Simulation summary

formula & symmetry & case & theory & remark & result & lab value \\
\hline
tetragonal CoRh2Ti & P4/mmm & spin-restricted & DFT-r2SCAN & - & mass density 9.75 g/cm³; cohesion energy 5.23 eV per atom; D(EF) 1.627 per eV per atom & - \\
orthorhombic O5RbTl3 & Pnma & - & DFT-r2SCAN & - & mass density 8.52 g/cm³; energy above the lowest-energy combination of other phases -5 meV/atom; cohesion energy 3.29 eV per atom & - \\
cubic perovskite BaNbO3 & - & neutral missing O atom & DFT-r2SCAN & - & change in net spin moment caused by a single vacancy 0.00 μB & - \\
rhombohedral Bi2Te3 & R-3m & - & r²SCAN+rVV10 & - & volume per atom 35.2 Å³/atom & volume = 33.95 Å³/atom (diffraction) \\
orthorhombic Ag2Al3Y3 & Cmcm & - & DFT-r2SCAN & - & mass density 5.22 g/cm³; energy above the lowest-energy combination of other phases 25 meV/atom; cohesion energy 4.07 eV per atom; D(EF) 0.57 per eV per atom & - \\
orthorhombic O5SbV & Pnma & - & r²SCAN+U & - & B0 117 GPa & - \\
NiGe & P213 & - & DFT-r2SCAN & - & net magnetization 0.00 μB/atom & - \\
orthorhombic P3Ti5 & Pnma & interstitial Al & DFT-r2SCAN & - & binding energy Eb of one inserted Al atom -3.47 eV; intercalation voltage for one added Al atom -1.16 V; effective volume of one added aluminum atom 19.9 Å^3; net cell magnetic moment change ΔM for one added Al atom 0.00 μB & - \\
BiSc8S4 & I4/m & - & r²SCAN+rVV10 & - & mass density 4.31 g/cm³; energy above the lowest-energy combination of other phases 119 meV/atom; cohesion energy 5.11 eV per atom; D(EF) 0.48 per eV per atom & - \\
trigonal CNbTi & P3m1 & (10-13) surface & DFT-r2SCAN & - & γ_surf 2.39 J m⁻² & - \\
rhombohedral CdHgSSe & R3m & - & DFT-r2SCAN & - & clamped-ion permittivity ε∞ computed with the r2SCAN functional 9.38 & - \\
tetragonal Ba4Bi2O & I4mm & (1 1 0) surface & band alignment in G0W0 (on r²SCAN's bands) & a learned potential puts a cut that couldn't be used 0.07 J/m² lower & E_vac − E_VBM at the G0W0 level 2.94 eV; G0W0 electron affinity 1.54 eV & - \\
trigonal Cs24O48Pr7Sb16Y & P-3m1 & - & DFT-r2SCAN & 4f moments left out & net magnetization 0.00 μB/atom & - \\
triclinic Ge4SSe3 & P-1 & - & r²SCAN+D4 & - & calculated band gap 1.15 eV & GeS0.25Se0.75 (alloy, Pnma): band gap = 1.27 eV (nanostructure, diffuse reflectance) \\
hexagonal Ir5Th & P6/mmm & - & DFT-r2SCAN & - & shear modulus of elasticity 105 GPa; elastic modulus 278 GPa & - \\
trigonal Ni2Se3Sn & P-3m1 & (0001) surface & r²SCAN+rVV10 & - & γ_surf 0.47 J m⁻² & - \\